Calculated properties

GGA-PBE gives a neutral oxygen-site vacancy (site 6 of 6) in ordered Zr₀.₇₅Hf₀.₂₅O₂ (Amm2) (24 atoms per supercell, pure elements as reference) a formation energy of 5.85 eV.
PET-OMat-S (machine-learned potential) gives CdTiYSi₂ (P3m1) a volume of 21.5 Å³ per atom.
r²SCAN predicts that PbSi9 (R3m) has a volume of 21.7 Å³ per atom.
GGA-PBEsol predicts that Mg6CdHgF16 (C2/m) has a volume of 12.1 Å³ per atom.
GGA-PBE predicts that a neutral iron-on-bismuth antisite defect (site 1 of 2) in FeBi₂LaO₆ (R3) (cell size N_atoms = 30) has a net spin moment of the cell of 20 μB and a largest spin moment on one atom of 4.143 μB.
r²SCAN predicts that zinc at the aluminum position (site 4 of 5) in Al₁₀CuLiO₁₆ (P2/m) (1-in-10 replacement) has a substitution energy of 2.98 eV.
PET-OMat-S+D3(BJ) (machine-learned potential) gives Li3PSe2S2 (Fmm2) a volume of 20.1 Å³ per atom.
LDA gives the WZ indium monophosphide (101̄0) surface (10.7-Å-thick slab) an electron affinity of 4.30 eV. When InP (F-43m) is measured, the electron affinity is 4.4 eV (300 K).
MACE-MPA-0 (machine-learned potential) predicts that the Pd₃Pt₂ (100) surface (C2/m) (12.1-Å-thick slab) has a surface energy of 1.71 J/m².
PBE+D3(BJ) predicts that a 2D slab of 4H-cadmium diiodide (1 monolayer) has a calculated smallest direct gap of 2.657 eV. Measurements on CdI2 (P63mc) find a smallest direct gap of 3.8 eV (at an unstated temperature, by optical reflectivity, on a single crystal).
GGA-PBEsol predicts that the zinc(II) chloride (100) surface (Pna2₁) (9.6-Å-thick slab) has an electron affinity of 3.92 eV.
rSCAN predicts that phosphorus at the tellurium position in MoTaSe₃Te (P3m1) (1-in-4 replacement) (remark: doubtful: it includes the strain energy of another functional's geometry) has a substitution energy of 0.25 eV.